We ran PBEsol+DMFT on orthorhombic Nb1 V1 in Cmmm, No. 65 and found that its largest screened d-shell local moment in the paramagnetic phase is 0.434 μ_B, its highest instantaneous on-site magnetic moment of the d electrons is 1.946 μ_B and its QP mass enhancement is 1.335.

We ran DFT-HSE06 on tetragonal Ag1 Cd2 Ga1 Te4 in I-42m, No. 121 (using the Mg2AgGaTe4 cell parameters) and found that its theoretical band gap E_g is 1.4 eV.

We ran DFT-r2SCAN on hexagonal Co1 N2 W1 in P6_3mc, No. 186 (remark: not the ground state) and found that its calculated density is 10.83 g cm⁻³, its average nearest-neighbor distance is 1.983 Å, its unit-cell parameter a is 2.893 Å, its lattice constant c is 11.46 Å and its mean W-site bond distance (CN = 6) is 2.094 Å.

We ran DFT-HSE06 on Cu2Sb-type manganese aluminum germanide in P4/nmm, No. 129 (at a pressure of 20 GPa) and found that its volume per atom is 13 A^3/atom. When MnAlGe (P4/nmm) at ambient pressure is measured, the volume is 15.15 Å³/atom (diffraction).

We ran DFT-r2SCAN on tetragonal Mg1 Sn1 Ti2 in P4/mmm, No. 123 and found that its Debye temperature from elastic constants is 412.7 K.

When ScTi2Fe3 in P4/mmm is calculated with DFT (LDA), the theoretical band gap E_g is 0.0 eV.

When tetragonal Rh2 Ru4 Ta1 Ti1 in P4/mmm, No. 123 is calculated with DFT-r2SCAN, the volume per atom is 14 A^3/atom.

We ran DFT-PBEsol on cubic Hf1 N1 Zr3 in Pm-3m, No. 221 and found that its free-carrier plasma energy averaged over all directions is 4.554 eV, its ⟨ρλ⟩ (orientational average) is 10.08 10⁻¹⁶ Ω m², its polycrystalline Poisson's ratio ν (Hill average) is 0.269, its isotropic aggregate V_P is 5.471 km/s, its v_t (polycrystal) is 3.076 km/s and its Debye temperature from elastic constants is 387.2 K.